super-tetragonal bismuth ferrite, ε_[100] = +1.5%, uniaxial / DFT-HSE06 / maximum spin magnetic moment on a single atom 4.085 μB; vs experiment: unstrained BiFeO3 (R3c): ordered moment = 3.8 μB (for Fe, approximate)
MgMnCoPt in P-43m / DFT-PBEsol (remark: doubtful: the result may have an error that comes from the set-up or the analysis) / maximum spin magnetic moment on a single atom 3.064 μB
La4Ni3PtO10 in P-1, -3% biaxial strain in the (001) plane, other dimensions held / HSEsol / maximum spin magnetic moment on a single atom 1.694 μB
FeIr2 in C2/m, spin spiral with a rotation angle of 120° / DFT-PBEsol / maximum spin magnetic moment on a single atom 2.109 μB / energy difference E − E(ferromagnetic start) -22.95 meV per Fe atom
Cr2PdTe6 in P-31m, +0.5% uniaxial strain along [11-20] / DFT-HSE06 / maximum spin magnetic moment on a single atom 3.161 μB
BaNiTe2O8 in R-3 / DFT-r2SCAN / maximum spin magnetic moment on a single atom 1.665 μB / median photon energy of the optical transitions 7.868 eV
Lu2VNiO6 in R-3, at the lattice parameters of La2VNiO6 / DFT-r2SCAN / maximum spin magnetic moment on a single atom 1.650 μB
MgLa2FeO6 in C2/m / MS-B86bl / maximum spin magnetic moment on a single atom 1.724 μB
BeMnTe2 in I-42d, at the lattice parameters of BeZnTe2 / WC / maximum spin magnetic moment on a single atom 4.127 μB
HfZrTiVS8 in P2/m, at the lattice parameters of HfZrTiSnS8 / DFT-HSE06 / maximum spin magnetic moment on a single atom 1.129 μB
Na2IrF6 in P-31m / DFT-HSE06 / maximum spin magnetic moment on a single atom 0.633 μB
Co3In2 in P4/mmm / DFT-r2SCAN / maximum spin magnetic moment on a single atom 2.168 μB
Cu3InO6 in Cmmm / DFT-HSE06 / maximum spin magnetic moment on a single atom 1.008 μB
VSn4Te10 in P-3m1, -3% uniaxial strain along [11-20], other dimensions held / HISS / maximum spin magnetic moment on a single atom 2.235 μB
Cr2WCo5 in Cmmm / DFT-PBEsol (remark: doubtful: two programs disagree under PBEsol) / maximum spin magnetic moment on a single atom 0.214 μB
Np2Rh2Sn in P4/mbm / optPBE-vdW / maximum spin magnetic moment on a single atom 3.475 μB
K2LiMnH6 in P-3m1 / MS-B86bl / maximum spin magnetic moment on a single atom 2.009 μB
MnRe2O8 in P-3m1, +0.5% biaxial strain in the (0001) plane / DFT-HSE06 (remark: not the ground state) / maximum spin magnetic moment on a single atom 4.365 μB
langasite-type Sr3Fe3Si2SbO14, ↑↑↓ / rMGGAC / maximum spin magnetic moment on a single atom 4.153 μB; vs experiment: Sr3Fe3Si2SbO14 (P321): ordered moment = 4.31 μB (for Fe, 1.8 K, neutron powder diffraction)
CdSr2MnO5 in Immm / DFT-PBEsol (remark: not the ground state) / maximum spin magnetic moment on a single atom 2.585 μB
beta-O in R-3m / OFR2 / maximum spin magnetic moment on a single atom 0.810 μB
MnGe4S5 in I4, alternating spin-up and spin-down (001) planes / DFT-HSE06 / maximum spin magnetic moment on a single atom 4.498 μB
CrMg6 in Fm-3m / DFT-PBEsol (remark: not the ground state) / maximum spin magnetic moment on a single atom 3.463 μB / Poisson's ratio νH in the Hill approximation 0.270
Fe3N8 in R-3m, ferromagnetic alignment / DFT-PBEsol / maximum spin magnetic moment on a single atom 1.038 μB / N(E) within ~0.4 eV of EF 0.691 states/eV per atom / spin polarisation near the Fermi level -72.23 %